Benchmark for C18H8B2N4S4 (P-1)

Volume: calculated: r2SCAN+rVV10 12.45 Å³/atom | measured: 13.07 Å³/atom (173 K, diffraction)